Computed values

We ran HSE06 on KTaO3 (potassium tantalate) (Pm-3m, #221) and found that its calculated minimum direct band gap is 4.24 eV. In experiments on it, the smallest direct gap is 4.35 eV (single crystal, spectroscopic ellipsometry).

We ran r2SCAN+rVV10 on Hg2As3Br (C2/c, #15) (temperature: 300) and found that its τ_4ph⁻¹/τ_tot⁻¹ for heat-carrying modes (r2SCAN-BTE, T = 300 K) is 26 % and its r2SCAN BTE mean free path Λ50 at 50% thermal conductivity accumulation at 300 K is 18.8 nm.

When SbTe (P-3m1, #164) is calculated with r2SCAN+rVV10, the formation enthalpy is -0.1 eV/atom.

When SnGaBaH (P3m1, #156) is calculated with r²SCAN, the crystallographic density Dx is 5.59 g/cc, the ΔE vs. competing phases is -16 meV atom⁻¹ and the crystal binding energy relative to isolated atoms is 3.24 eV/atom.

When RbTaO3 (Amm2) is calculated with DD-r2SCANH with spin-orbit coupling, the calculated electronic band gap is 4.4 eV.

When Rh2H3 (P-4m2, #115) is calculated with r²SCAN, the formation enthalpy is 0.0 eV/atom.

When CsSnCO3F (P-6m2, #187) (wavelength: 1064) is calculated with at 1064 nm, PBE carried to HSE06's gap by Miller's rule, the max. d_eff (phase-matched, λ = 1064 nm) is 6.20 pm/V, the phase-matched figure of merit d_eff²/n³ at 1064 nm is 5.765 pm²/V², the d_powder(1064 nm) is 6.14 pm/V and the d_max at 1064 nm for E(2ω) ∥ E(ω) is 8.90 pm/V.

When V3GaC2 (P63/mmc) is calculated with r2SCAN, from the optical spectrum, the Drude plasma frequency is 3.55 eV.